Simulation summary

formula, symmetry, case, theory, result, lab value
sodium aluminum dioxide, "Pna2_1, No. 33", -, "G0W0 from r2SCAN, before the exciton", "calculated QP gap E_g (G₀W₀, no e–h interaction) 7.38 eV", -
Ag2MnGeS4, "I-4, No. 82", -, HSE06 hybrid DFT, calculated E_gap 2.3 eV, -
CuTaS3, "Pnma, No. 62", -, HSE06+D3, calculated lowest direct bandgap 1.16 eV; volumetric mass density 6.05 g cm⁻³; E_hull (compound itself excluded from the hull) 18 meV/atom, "optical gap = 1.0 eV (roughly, at an unstated temperature, by diffuse reflectance, on a powder)"
Zr3GaO, "Cmcm, No. 63", -, r2SCAN meta-GGA, formation enthalpy -1.5 eV atom⁻¹, -
Cs3Mn3V4O16, "P-1, No. 2", -, r2SCAN+U, formation enthalpy -2.3 eV atom⁻¹, -
mercury polonide, "Fm-3m, No. 225", -, the relaxation of a second structure type (r2SCAN), change in DFT band gap on going to the zinc-blende structure 0.00 eV; relative change in volume on going to the zincblende phase 27.3 %, -
Li3BN2, P42/mnm, -, "diffusion Monte Carlo on cohesion (with LDA's fixed nodes, against r2SCAN)", change in cohesive energy on going from DFT to diffusion QMC 0.03 eV atom⁻¹, -
reidite (zirconium(IV) silicate), "I4_1/a, No. 88", -, r2SCAN meta-GGA, atomic volume 10 Å3/atom, volume = 10.09 Å³/atom (diffraction)
Mn5Al2B2, "Cmce, No. 64", -, r2SCAN meta-GGA, net spin moment 0.0 μB per atom, -
TiRhAs, "Pnma, No. 62", -, r2SCAN meta-GGA, formation enthalpy -1.0 eV atom⁻¹, -
Co3In2Sn2, "Immm, No. 71", bands: pbesol, PBEsol+Gutzwiller, mass enhancement in the Gutzwiller approximation 1.25; Gutzwiller linear specific-heat coefficient γ per f.u. 17.7 mJ/(mol K²); Gutzwiller rms local moment √⟨m_z²⟩ at the most magnetic site 1.361 μB, -
RhIr5, P4/mmm, -, r2SCAN+rVV10, atomic volume 14 Å3/atom, -